{"formula": "(001) MgNi2As2 surface", "sg": "No. 139", "case": "without spin polarization", "xc": "r2SCAN", "γ_surf [J m⁻²]": 0.35}
{"formula": "K2Si2O5", "sg": "Pccn", "experiment": "K2Si2O5 (amorphous): shear modulus 18 GPa, Young's modulus 48.9 GPa", "xc": "r2SCAN", "shear modulus G [GPa]": 26, "E [GPa]": 65}
{"formula": "Cs4Zr15C12S6", "sg": "No. 147", "xc": "r²SCAN+rVV10", "mean atomic volume [Å³/atom]": 26.0}
{"formula": "TiSnWO7", "sg": "No. 14", "xc": "r²SCAN+rVV10", "ΔH_f [eV atom⁻¹]": -2.47}
{"formula": "Ag2InGaSe4", "sg": "I-4", "experiment": "AgGa0.5In0.5Se2 (alloy, I-42d): band gap 1.4 eV (optical transmission edge)", "xc": "HSE06", "computed band-gap energy [eV]": 1.18}
{"formula": "Ba6Sr4V6O25", "sg": "No. 1", "xc": "r2SCAN", "calculated density [g/cc]": 4.45, "energy relative to the most stable decomposition products [meV per atom]": 26, "E_coh per atom [eV atom⁻¹]": 5.99}
{"formula": "ScTi2O5", "sg": "Cc", "xc": "r²SCAN+U", "calculated density [g/cc]": 4.07, "energy relative to the most stable decomposition products [meV per atom]": 18}
{"formula": "ScI2 (scandium diiodide)", "sg": "No. 164", "case": "(10-13) surface", "xc": "r²SCAN+D4", "work function φ [eV]": 3.85}
{"formula": "Mo3CrC4", "sg": "No. 187", "xc": "r2SCAN", "magnetization M [μB per atom]": 0.00}
{"formula": "Ti2FeZn2", "sg": "No. 139", "xc": "r2SCAN", "bulk modulus [GPa]": 118}
{"formula": "Al35Si2P35", "sg": "No. 156", "xc": "r2SCAN", "ΔH_f [eV atom⁻¹]": -0.70}
{"formula": "(101) LiHTeO4 surface", "sg": "No. 7", "xc": "r²SCAN+rVV10", "remark": "may be polar", "γ_surf [J m⁻²]": 0.77}
{"formula": "Zr2CrAl3", "sg": "R-3m", "xc": "r2SCAN", "maximum local moment m_max [Bohr magnetons]": 3.04, "J_s [T]": 0.00, "modulus of the electron spin polarization P(E_F) [%]": 0.00, "lowest energy among non-FM spin configurations, referenced to FM [meV per magnetic atom]": -164}
{"formula": "KBaMg2AgAs3", "sg": "No. 186", "xc": "PBEsol", "mean atomic volume [Å³/atom]": 26.8}
{"formula": "LiCa2IBr2ClF", "sg": "No. 1", "xc": "r²SCAN+rVV10", "calculated density [g/cc]": 3.19, "energy relative to the most stable decomposition products [meV per atom]": 71, "E_coh per atom [eV atom⁻¹]": 4.07}
{"formula": "BiMgTaO6", "sg": "P-421m", "xc": "r2SCAN", "bulk modulus [GPa]": 161}